TaCo3S4 (P-43m) by SCAN (remark: not the ground state; doubtful: it includes the strain energy of another functional's geometry) => formation energy -0.60 eV per atom
ScOF (F-43m) by OFR2 => volume 10.6 Å³ per atom; vs experiment: ScOF (P21/c): volume 11.46 Å³/atom (diffraction)
MgZnSeS (P1), +2.4% (001) biaxial strain by DFT-PBEsol (remark: without LO-TO splitting) => highest zone-center phonon 340 cm⁻¹
VNi5 (Cmmm) by DFT-HSE06 => formation energy 0.01 eV per atom
InYCu4 (F-43m) by rSCAN => volume 15.4 Å³ per atom
Hg4Ag3 (I4/mmm) by DFT-r2SCAN => density 13.00 g/cm³, mean distance to the nearest neighbour 2.979 Å, lattice constant a 3.078 Å, lattice constant c 30.36 Å, mean distance from the Hg site to its 12 nearest neighbours 3.128 Å
CrNiIrPt (Pmmm) by DFT-HSE06 => density of states within about 0.2 eV of the Fermi level 0.559 states/eV per atom, spin polarisation near the Fermi level 8.88 %, largest spin moment on one atom 3.266 μB
Ba3MgO (Pm-3m) by DFT-r2SCAN => lattice constant a 5.594 Å, density 4.291 g/cm³, mean distance to the nearest neighbour 3.029 Å, mean distance from Ba to its 2 nearest neighbours 2.797 Å
MgIn3 (Pm-3m) by AM05 => density of states within about 0.2 eV of the Fermi level 0.396 states/eV per atom
BaLaCuO4 (I4mm) by DFT (LDA) => density of states within about 0.2 eV of the Fermi level 0.255 states/eV per atom
Hf2PdAg (Fm-3m) by DFT-r2SCAN => formation energy -0.23 eV per atom
Ge3SiO8 (Cmmm) by DFT (LDA) => computed smallest direct gap 2.568 eV
NaLi2Sb (R3m) by SG4 (remark: without LO-TO splitting) => highest zone-center phonon 398 cm⁻¹
GaAlBAs3 (P3m1), +1.5% (0001) biaxial strain by LC-ωPBE => computed smallest direct gap 5.618 eV
GaB3P3Sb (Cm) by DFT-HSE06 => computed band gap 0.77 eV
BaAl2B2O7 (R32) by DFT-PBEsol => volume 13.6 Å³ per atom
NaBa4CuC2O10 (I-42m), at 12 GPa by DFT (LDA) => volume 12.4 Å³ per atom
Na2HgTe (Fm-3m) by DFT-r2SCAN => computed band gap 1.18 eV
In2NSb (P3m1) by PET-OMat-S (machine-learned potential) => volume 23.2 Å³ per atom
VIr3 (P6_3/mmc) by DFT-HSE06 (remark: doubtful: it includes the strain energy of another functional's geometry) => formation energy -0.61 eV per atom
Ga2Al2Te3Se3 (Cm) by rVV10 (remark: without LO-TO splitting) => highest zone-center phonon 285 cm⁻¹
stannite-type copper manganese tin selenide, -1% (001) biaxial strain by DFT-HSE06 (remark: doubtful) => computed band gap 0.76 eV; vs experiment: unstrained Cu2MnSnSe4 (kesterite, I-4): band gap 0.88 eV (direct)
BaSc2Ag3 (P4/mmm) by DFT-r2SCAN => density of states within about 0.2 eV of the Fermi level 0.718 states/eV per atom, Drude plasma energy (mean over directions) 4.064 eV, Drude plasma energy (in the basal plane) 4.563 eV, Drude plasma energy (along c) 2.811 eV, resistivity times mean free path, ρλ (mean over directions) 14.96 10⁻¹⁶ Ω m², resistivity times mean free path, ρλ (in the basal plane) 12.25 10⁻¹⁶ Ω m²
YAgSn2S4 (P2/m) by TASK (remark: doubtful) => electron effective mass 0.46 electron masses
hexagonal gallium mononitride by vdW-DF3-opt2 => volume 11.5 Å³ per atom; vs experiment: volume 11.52 Å³/atom (diffraction)
KAlS2 (I-4m2) by DFT-PBEsol => long-wavelength refractive index (mean over directions) 2.091, birefringence (extraordinary less ordinary index) -0.105
LiCdPTe4 (I-4), -2.4% uniaxial strain along [110] by DFT-PBEsol => volume 32.1 Å³ per atom
CIN (R3m) by HSE12 => computed smallest direct gap 6.241 eV
NbRuMo2 (Imm2) by PET-OMAD-S (machine-learned potential) => volume 15.4 Å³ per atom
Au2Ga2Te3Se (C2), -1.2% (001) biaxial strain by DFT-PBEsol => volume 27.8 Å³ per atom
Ti3Fe (Immm) by r2SCAN+rVV10 => density of states within about 0.2 eV of the Fermi level 0.962 states/eV per atom, mean Fermi velocity 2.420 10⁵ m/s
HfCo2Ag (P4/mmm) by BEEF-vdW => density of states within about 0.2 eV of the Fermi level 0.731 states/eV per atom, mean Fermi velocity 2.077 10⁵ m/s, spin polarisation near the Fermi level -87.38 %, shear modulus (Hill average) 80.02 GPa, Young's modulus (Hill average) 205.0 GPa, elastic constant C11 242.2 GPa